- Rb2Au2I5Cl (Cm), -1% biaxial strain in the (100) plane: DFT-PBEsol strain-induced change in total energy 1.118 meV per atom, mean in-plane stress σ_∥ (positive = tensile) -0.462 GPa
- Sr-Zn-Ag compound SrZn₂Ag (P4/mmm): DFT-PBEsol incompressibility 50 GPa
- WMoO₆ (tungsten molybdenum oxide) (Pmma): PET-OMat-S (machine-learned potential) atomic volume 14 Å3/atom
- Br2 H2 K2 Sr1 (P4/mmm), pressurized to 4 GPa: rSCAN computed direct gap E_g,dir 3.194 eV
- layered LiTiO₂: AM05 electronic density of states near the Fermi level (within about 0.2 eV) 0.401 states/eV per atom, mean Fermi speed 3.824 10⁵ m/s
- MgCdZnS3 (P3m1): MACE-MPA-0 (machine-learned potential) incompressibility 72 GPa
- W-Mo-Ru compound WMoRu₆ (P-6m2), (0001) biaxial strain, ε = -1%: PET-OMat-S (machine-learned potential) strain-induced change in total energy 3.270 meV per atom, mean in-plane stress σ_∥ (positive = tensile) -3.293 GPa
- Sn₂BiTaO₆ (tin bismuth tantalum oxide) (P4/mmm): DFT-PBEsol atomic volume 15 Å3/atom
- Ho-Rh-Co-In compound HoRhCoIn₄ (Pnma): DFT-PBE formation enthalpy -0.3 eV per atom
- RbLaS₂ (rubidium lanthanum sulfide) (R-3m), (10-10) biaxial strain, ε = +1.2%: DFT-PBEsol lowest ω_opt(Γ) (< 0 if imaginary) 64.31 cm-1, ε_∞ (isotropic average) 4.782, directionally averaged long-wavelength refractive index 2.187
- germanium telluride (P6₃/mmc): PET-OMAD-S (machine-learned potential) atomic volume 26 Å3/atom [experimental value: GeTe (Fm-3m): volume = 26.81 Å³/atom (diffraction)]
- Ga1 In3 S1 Se3 (P3m1), sheared by +4.5% between the [1-100] and [0001] axes: r2SCAN+D3(BJ) average distance from each atom to its closest neighbor 2.567 angstrom, minimum distance from In to its nearest neighbors 2.531 angstrom, d_max from In to its first coordination shell 2.784 angstrom
- germanium (P4₃2₁2): DFT (LDA) θ_D^el 357.3 K [experimental value: Ge (Fd-3m): Debye temperature = 373 K (compiled low-temperature limit)]
- Li2 S4 Sb1 Sc1 (C2/m): DFT-r2SCAN avg. NN distance at the Sb site (6 neighbors) 2.712 angstrom
- ScInGa2O6 (P3m1), +0.5% biaxial strain in the (0001) plane: r2SCAN0 computed energy gap 4.7 eV
- SnPtS4 (P-3m1), -1% biaxial strain in the (0001) plane: PET-OMAD-S+D3(BJ) (machine-learned potential) (remark: doubtful: it relaxed to a cell whose proportions differ from the given one's by over 8%) atomic volume 18 Å3/atom
- S1 Se3 Ti1 W1 (P3m1), (0001) biaxial strain, ε = -4.5%: GFN1-xTB (tight binding) strain-induced change in total energy 38.95 meV per atom, mean in-plane stress σ_∥ (positive = tensile) -8.119 GPa
- Bi₃P (bismuth phosphide) (Cm): PET-OMat-S (machine-learned potential) formation enthalpy 0.1 eV per atom
- Ba₂ZrTiO₆ (barium zirconium titanium oxide) (Fm-3m): DFT-PBEsol formation enthalpy -3.3 eV per atom
- demicheleite-(I) (bismuth sulfoiodide), -4.5% strain applied along the [100] axis: r2SCAN+D3(BJ) atomic volume 31 Å3/atom [experimental value: unstrained BiSI (Pnma): volume = 29.62 Å³/atom (diffraction)]
- Ge3 N8 Si3 (Pm), (001) biaxial strain, ε = +0.75%: MACE-MPA-0+D3(BJ) (machine-learned potential) strain-induced change in total energy 1.555 meV per atom, mean in-plane stress σ_∥ (positive = tensile) 2.882 GPa
- zirconium silicate (F-43m), (110) biaxial strain, ε = -1%: GW (G0W0 from PBEsol) computed energy gap 7.2 eV [experimental value: unstrained ZrSiO4 (I41/amd): band gap = 7.1 eV (estimate from synchrotron-excited luminescence spectra)]
- tantalum carbide (P6₃/mmc): DFT-PBE electronic density of states near the Fermi level (within about 0.2 eV) 0.420 states/eV per atom
- Bi2 Sb1 Sc1 Te6 (R3m): PET-MAD-S 1.6+D3(BJ) (machine-learned potential) polycrystalline shear modulus in the Voigt-Reuss-Hill approximation 19.03 GPa, Hill Young's modulus E_H 47.39 GPa
- B1 Ge2 Nb1 (P3m1): DFT-r2SCAN (remark: without LO-TO splitting) maximum zone-center phonon frequency (no LO-TO splitting) 538 cm-1
- Mo1 S1 Se1 Te2 W1 (P3m1), (0001) biaxial strain, ε = +0.5%: DFT-PBEsol hole eff. mass (directional harmonic avg.) 0.914 m_0
- BaAl2PbO6 (I-42m): DFT-PBEsol (remark: doubtful: the gap is so narrow that the bands may be crossed or inverted) computed direct gap E_g,dir 0.022 eV
- monteponite (cadmium oxide): PBE+U C44 60.97 GPa, Poisson's ratio (Voigt–Reuss–Hill average) 0.320, polycrystalline longitudinal sound velocity 5.259 km/s, isotropic aggregate V_S 2.708 km/s, θ_D^el 378.0 K [experimental value: Debye temperature = 255 K (NaCl type, 298 K, diffraction, X-ray Debye-Waller factors)]
- BeCd₂HgS₄ (beryllium cadmium mercury sulfide) (Pm): SCAN (remark: doubtful: it includes the strain energy of another functional's geometry) formation enthalpy -0.7 eV per atom
- MgCd₂ZnTe₄ (magnesium cadmium zinc telluride) (Cm), sheared by +4.5% between the [100] and [010] axes: DFT (LDA) conduction-band effective mass 0.09 m_0
- Mo2 S3 Se1 (P3m1), -0.5% strain applied along the [11-20] axis: HSE06@PBE computed direct gap E_g,dir 1.978 eV
- Ba2F2ClI (P4mm), +1% uniaxial strain along [110]: DFT (LDA) atomic volume 25 Å3/atom